Calculated properties

formula; symmetry; functional; V/N [Å3/atom]; experimental value
T′-Sm2CuO4; I4/mmm; r2SCAN; 13.1; -
hexagonal FeGe; P6/mmm; r2SCAN; 14.7; FeGe (P213): volume = 12.89 Å³/atom (diffraction)
K2Zn(H2P2O7)2·2H2O; P-1; r2SCAN; 11.5; volume = 11.48 Å³/atom (292 K, diffraction)
CaCsPS4; P2_1/m; r2SCAN+rVV10; 26.7; -
PbNbS2; P63/mmc; r2SCAN; 22.1; -
Mn3PS8; R-3m; r2SCAN+rVV10; 18.3; -
CuScTiS4; Imma; r2SCAN; 18.9; -
MgSr2As2; Cmc2_1; r2SCAN+rVV10; 28.5; -
body-centered orthorhombic BeH2; -; r2SCAN; 7.8; volume = 8.09 Å³/atom (diffraction)
Ti3O5F; P-1; r2SCAN+U; 10.9; -
GeSiS3; P2_1/c; r2SCAN+rVV10; 23.2; -
NbCrO4; C2/m; r2SCAN+U; 12.5; -
ScKO2; R-3m; r2SCAN; 13.7; -
PrRbTe4; P4/nbm; r2SCAN+rVV10; 36.6; volume = 36.39 Å³/atom (diffraction)
CaN; C2/m; r2SCAN; 17.5; -
CaBe2N2; I4/mcm; r2SCAN; 10.5; volume = 10.64 Å³/atom (diffraction)